Bi3SbSn4O14 [No. 166] was studied in BLYP (remark: doubtful: it includes the strain energy of another functional's geometry), where its energy of mixing from Bi2Sn2O7 and Sb2Sn2O7 in the Fd-3m structure equals -0.730 meV/atom. Within DFT (PBE), the point defect Pt_Fe (8-fold site) in Fe-Rh-Co compound Fe5Rh4Co [No. 83] (20% Pt doping) is found to have a lattice constant a of 6.819 Å, a lattice constant c of 2.904 Å, a mean distance from the doped site to its 8 nearest neighbours of 2.750 Å and a change in volume per atom of 2.624 %. Within DFT (PBE), the (11-20) face of Pd-Fe compound PdFe [No. 166] (d_slab = 9.5 Å) is found to have a work function of 4.34 eV. Within r2SCAN+D4, the (10-10) face of 2H-carborundum (13.3 Å film with H-terminated surfaces) (remark: doubtful: it includes the strain energy of another functional's geometry) is found to have a surface energy relative to the bulk and H2 molecules of 0.160 J/m². Within vdW-DF-cx, the point defect Hf_Pa in protactinium(V) chloride [No. 15] (25% Hf doping) is found to have a net spin moment of the cell of 0.999 μB and a largest spin moment on one atom of 0.331 μB. Within DFT (PBE), the (10-10) surface of RhB [P63/mmc] (5.8 Å film) (remark: doubtful) is found to have a density of states within about 0.2 eV of the Fermi level of 0.241 states/eV per atom. Within DFT (LDA), the (111) face of α-germanium (9.9 Å film with H-terminated surfaces) is found to have an electron affinity of 3.38 eV. Cl substituting for S (site 1 of 2) in Cu2In2S3Se [C2] (1 in 12) was studied in DFT (PBEsol), where its substitution energy equals 0.80 eV. WS2 [P63/mmc] was studied in LDA (VWN), where its hole mass (harmonic mean over directions) equals 0.630 m_e. As measured, WS2 (single layer, P63/mmc) has a hole mass of 0.4 m_e (monolayer, film, 110 K, ARPES). PbMg5Te2Se4 [No. 8] was studied in DFT (r2SCAN), where its calculated band gap equals 2.18 eV. The (010) face of α-PbO2-type tin(IV) oxide [No. 60] (d_slab = 11.7 Å) was studied in DFT (PBE), where its electron affinity equals 6.27 eV. In experiments on SnO2 (P42/mnm), the electron affinity is 4.3 eV. Within optB88-vdW, Pt5S2Se8 [C2/m] is found to have a formation energy of -0.40 eV/atom. The (11-20) face of anti-CdI2-type disilver monofluoride (d_slab = 4.4 Å) was studied in DFT (PBEsol), where its density of states within about 0.2 eV of the Fermi level equals 0.229 states/eV per atom. Within HSE03, a (0001) film of Sc2O3 (about 7 Å thick) is found to have a calculated band gap of 6.36 eV. CoNi3Si2 [P21/m] was studied in DFT (LDA), where its calculated band gap equals 0.00 eV. Within PBE+D3(BJ), a neutral V-on-W antisite (site 1 of 2) in W2MoVS8 [Pmm2] (24-atom cell, from the pure elements) is found to have a formation energy of 0.02 eV. Within DFT (PBEsol), the (110) face of Fe-Co-Pt-Ni compound FeCoPtNi [No. 25] (d_slab = 6.3 Å) is found to have a mean distance to the nearest neighbour of 2.474 Å, a distance between the film's outermost nuclei of 4.236 Å and a shortest distance between two atoms of 2.449 Å. Within DFT (PBEsol), the (11-20) face of GaAlN2 (gallium aluminum nitride) [No. 156] (d_slab = 6.3 Å) is found to have an electron affinity of 3.64 eV. ZnCuF4 (zinc copper fluoride) [No. 140] was studied in hybrid DFT (HSE06), where its net magnetic moment equals 0.17 μB/atom. The (010) face of Ti2SO [No. 44] (d_slab = 12.2 Å) was studied in DFT (PBEsol) (remark: doubtful: the cells may differ in a second way, such as a distortion that only some of them made, so their differences needn't come from the stated change), where its mean distance to the nearest neighbour equals 2.103 Å, its distance between the film's outermost nuclei equals 10.66 Å and its shortest distance between two atoms equals 1.977 Å. Within PET-OMat-S (machine-learned potential), the (110) face of orthorhombic tridymite (silicon(IV) oxide) [No. 20] (d_slab = 13.0 Å) is found to have a surface energy of 1.76 J/m2. Measurements on SiO2 (amorphous) find a mean surface energy of 0.27 J/m² (surface enthalpy). Ge substituting for Sn in Ba2SnO4 [I4/mmm] (1 in 5) was studied in DFT (PBE), where its calculated widest gap near the Fermi level equals 2.302 eV and its calculated gap between filled and empty levels equals 2.302 eV. Within DFT (r2SCAN), the Mg-In compound MgIn3 [No. 139] is found to have a density of states within about 0.2 eV of the Fermi level of 0.386 states/eV per atom and a mean Fermi velocity of 13.06 10⁵ m/s. Mg2Hg2SeTe3 [No. 25] was studied in DFT (PBE), where its lattice constant a equals 4.593 Å, its lattice constant b equals 9.200 Å, its lattice constant c equals 6.392 Å, its density equals 5.605 g/cm³, its mean distance to the nearest neighbour equals 2.748 Å and its mean distance from Hg to its 4 nearest neighbours equals 2.838 Å. The (100) face of RbC2N3 [No. 57] (d_slab = 8.6 Å) was studied in HSE06@PBE, where its calculated band gap equals 5.66 eV. Within r2SCAN+D4, the (010) face of Be3ZnSTeSe2 [No. 8] (d_slab = 7.6 Å) is found to have a surface energy of 0.70 J/m2. Y2ScGaN4 (yttrium scandium gallium nitride) [No. 8] was studied in DFT (PBEsol), where its lattice constant a equals 10.77 Å, its lattice constant b equals 3.249 Å, its lattice constant c equals 5.787 Å, its density equals 5.757 g/cm³, its mean distance to the nearest neighbour equals 2.170 Å and its β of the conventional cell equals 97.01 °. Within DFT (r2SCAN), the (010) face of tungsten diphosphide [No. 36] (d_slab = 22.3 Å) is found to have a work function of 4.94 eV. Within PBE+D3(BJ), the point defect Bi_Pt in PtSSe [No. 164] (1/8 substitution) is found to have a density of states within about 0.4 eV of the Fermi level of 0.260 states/eV per atom. Within PBE+D3(BJ), a nanosheet of PdTa2S3Se3 [No. 8] (thickness of 2 layers) is found to have a density of states within about 0.2 eV of the Fermi level of 0.145 states/eV per atom. Within DFT (LDA), AlIn2Ga5As8 (aluminum indium gallium arsenide) [No. 8] (remark: doubtful: the gap is so narrow that the bands may be inverted) is found to have a mean electron effective mass of 0.02 m_e. The (010) face of Ti-Ta-Co-Al compound TiTaCoAl3 [No. 38] (d_slab = 5.6 Å) was studied in DFT (PBEsol), where its work function equals 4.09 eV.